Computed values

formula, space group, case, method, remark, result, measured
ilmenite-type calcium stannate, -, ε_biax = -4.5% in the (0001) plane, CHGNet 0.3.0 (machine-learned potential), -, mean atomic volume 13.2 Å3/atom, unstrained CaSnO3 (R-3): volume = 13.29 Å³/atom (diffraction)
Ga2Al4Sb3As3, #156, -, DFT (LDA), -, calculated smallest direct gap 0.317 eV, -
ZrSiC2, #186, -, DFT-PBEsol, -, formation energy 0.00 eV/atom, -
Fe3Pt, #10, -, AM05, -, mean density of states in a window of roughly ±0.2 eV centred on E_F 0.774 states/eV per atom; average Fermi velocity 3.445 10⁵ m/s; electron spin polarization in an energy window around E_F -48.37 %; maximum local spin moment 2.685 Bohr magnetons, "Fe3Pt (ordered fcc, Pm-3m): ordered moment = 2.7 μB (for Fe)"
La3PbN2, I4/mmm, on the lattice of La3SnN2, DFT-HSE06, -, calculated bandgap 0.00 eV, -
LaMn2In2B, #123, constrained to the LaRu2In2B lattice, DFT-r2SCAN, -, net spin moment 0.88 μB per atom, -
Lu6TaO12, R-3, -, MACE-MPA-0 (machine-learned potential), -, Hill shear modulus 69.42 GPa; polycrystalline Young's modulus (Hill) 181.3 GPa; single-crystal elastic constant C11 242.9 GPa; single-crystal elastic constant C12 114.5 GPa; single-crystal elastic constant C13 99.93 GPa; single-crystal elastic constant C33 288.5 GPa, -
Mg2FePN4, #42, -, DFT-HSE06, doubtful, calculated bandgap 2.33 eV, -
InCuSn8, #21, -, TM, -, calculated bandgap 0.00 eV, -
BeMg3S2Se2, R3m, -0.75% biaxial strain in the (10-10) plane, DFT-PBEsol, -, calculated smallest direct gap 2.405 eV, -
Ni5PdIn2, I4/mmm, -, DFT-PBEsol, -, calculated bandgap 0.00 eV, -
FeCo4Ga5, #123, -, r2SCAN+rVV10, -, mean density of states in a window of roughly ±0.2 eV centred on E_F 0.508 states/eV per atom; electron spin polarization in an energy window around E_F 17.35 %; maximum local spin moment 2.629 Bohr magnetons, -
Co5Ni, Cmmm, +1.6% uniaxial strain along [100], WC, -, mean density of states in a window of roughly ±0.2 eV centred on E_F 1.131 states/eV per atom; electron spin polarization in an energy window around E_F -73.77 %; maximum local spin moment 1.719 Bohr magnetons, -
AgGaSeSO8, C2/m, C2/m order with 100% unlike pairs, SCAN+rVV10, -, formation energy -1.25 eV/atom, -
SrCaCuO2F2, #63, constrained to the SrPbCuO2F2 lattice, DFT-PBEsol, -, mean density of states in a window of roughly ±0.4 eV centred on E_F 0.123 states/eV per atom; Hill shear modulus 39.58 GPa; polycrystalline Young's modulus (Hill) 99.51 GPa; Voigt-Reuss-Hill Poisson ratio ν_VRH 0.257; longitudinal wave speed c_L in a polycrystal 5.324 km/s; polycrystalline shear wave velocity 3.045 km/s, -
CrCo7, #123, ε_biax = -1.5% in the (001) plane, DFT-PBEsol, doubtful, unit-cell parameter a 4.827 Å; cell parameter along the c axis 3.502 Å; D_calc 9.456 g/cm3; mean distance to the closest neighbouring atom 2.412 Å; shortest Co–X distance (X in the first shell) 2.412 Å; longest center-to-vertex distance in the Co coordination polyhedron 2.446 Å, -
Li6Sr4TaNbN8, C2, -, LC-ωPBE, -, calculated bandgap 8.85 eV, -
CoPtFe6, #187, -, PBEsol+SOC, not the ground state, mean density of states in a window of roughly ±0.2 eV centred on E_F 1.139 states/eV per atom; maximum local spin moment 2.667 Bohr magnetons; largest orbital moment magnitude on any atom 0.127 Bohr magnetons, -
Ba2BiO3F, #129, -, SevenNet-l3i5 (machine-learned potential), -, mean atomic volume 21.0 Å3/atom, -
MnRhIr6, #69, -, GAM, -, mean density of states in a window of roughly ±0.2 eV centred on E_F 1.044 states/eV per atom; electron spin polarization in an energy window around E_F 5.04 %; maximum local spin moment 3.358 Bohr magnetons, -
CaIr2Sn7, #139, -, DFT-r2SCAN, -, mean atomic volume 23.4 Å3/atom, -
MoPd4Ag, Pmmm, +2.4% biaxial strain in the (010) plane, PET-OMAD-S (machine-learned potential), -, mean atomic volume 15.2 Å3/atom, -
NiPdSi2, #99, -, DFT-PBEsol, -, bulk modulus B 179 GPa, -
B6As5Sb, #6, ε_biax = -1% in the (100) plane, DFT-HSE06, -, unit-cell parameter a 5.964 Å; b 3.393 Å; cell parameter along the c axis 8.317 Å; D_calc 5.537 g/cm3; mean distance to the closest neighbouring atom 2.059 Å; shortest As–X distance (X in the first shell) 2.025 Å, -